Computed values

HSE06 run on BiNbO₄ (space group P1̄) finished: calculated band gap = 3.83 eV [measured: band gap = 3.36 eV (powder, diffuse reflectance)]
PBE0 run on Zn(IO₃)₂ (space group P2₁) finished: calculated band gap = 5.66 eV [measured: optical gap = 3.9 eV (at room temperature, by optical absorption)]
HSE06 run on TiWFe₄Al₂ (space group I4₁/amd) finished: calculated band gap = 1.25 eV
HSE06 run on LaTa₃W₃MoS₁₄ (space group P6₃/m) finished: calculated band gap = 1.53 eV
r2SCAN run on La₃RuSbSiO₂Br (space group P4/nmm) finished: calculated band gap = 0.00 eV
r2SCAN+U run on MgNi₇Si₄O₁₆ (space group R3̄m) finished: calculated band gap = 3.74 eV
HSE06 run on HoInTe₂ (space group R3̄m) (remark: 4f levels left out) finished: calculated band gap = 0.19 eV
an optimally tuned hybrid run on CaMgS2 (space group Pmma) finished: calculated band gap = 4.66 eV
HSE06 run on wurtzite MnTe finished: calculated band gap = 2.89 eV [measured: MnTe (P63mc): band gap = 2.4 eV (film, UV-Vis absorption)]
r2SCAN+rVV10 run on SrTh₃RuS₃ (space group P4/mmm) finished: calculated band gap = 0.00 eV
r2SCAN+rVV10 run on PbSnTe3 (space group Pnma) finished: calculated band gap = 0.00 eV
HSE06 run on LiCdBO3 (space group P-6) finished: calculated band gap = 3.89 eV
r2SCAN run on Pt₃Sb (space group I4/mmm) finished: calculated band gap = 0.00 eV
G0W0 with spin-orbit coupling run on K₄Ta₂Se₉ (space group P1̄) finished: calculated band gap = 2.87 eV
HSE06 run on K₃TaO₄ (space group Pnma) finished: calculated band gap = 5.74 eV
r2SCAN run on Nb₂Mo₄GaSb (space group Pmmm) finished: calculated band gap = 0.00 eV
DD-r2SCANH with spin-orbit coupling run on Lu2O2Te (space group Amm2) finished: calculated band gap = 2.18 eV
HSE06 run on CsAgTe (space group Cmcm) finished: calculated band gap = 2.49 eV
an optimally tuned hybrid with spin-orbit coupling run on ordered Cd₀.₅Zn₀.₅Te (space group I4̄2d) finished: calculated band gap = 1.92 eV
r2SCAN+rVV10 run on CsIr₂B₂ (space group I4/mmm) finished: calculated band gap = 0.00 eV
HSE06 run on Ba25TiF54 (space group P1) finished: calculated band gap = 5.60 eV
r2SCAN+rVV10 run on K2Na2TlHg2VSe6S2 (space group P2) finished: calculated band gap = 1.46 eV
HSE06 run on GdHf₁₆Ta(CN₂)₉N₁₈ (space group P3m1) finished: calculated band gap = 3.47 eV
DD-r2SCANH run on RbTm₅S₈ (space group C2/m) (remark: 4f levels left out) finished: calculated band gap = 3.67 eV
r2SCAN run on Zr₂Au₂C (space group P3̄m1) finished: calculated band gap = 0.00 eV
HSE06 run on La3Bi5O8I4Cl4 (space group P4mm) finished: calculated band gap = 2.18 eV
r2SCAN+rVV10 run on SrGeTe₂ (space group P4/mmm) finished: calculated band gap = 0.97 eV
HSE06 run on SrIn₂S₄ (space group Fddd) finished: calculated band gap = 3.19 eV
DD-RSH-CAM with spin-orbit coupling run on InSb₃O₆(PO₄)₂ (space group R3̄m) finished: calculated band gap = 6.33 eV
r2SCAN run on CuGaGe₂N₄ (space group I4̄) finished: calculated band gap = 0.46 eV
r2SCAN+rVV10 run on Hf₂NI₂ (space group P3̄c1) finished: calculated band gap = 0.00 eV
r2SCAN run on PrNdF₆ (space group P321) (remark: 4f levels left out) finished: calculated band gap = 8.47 eV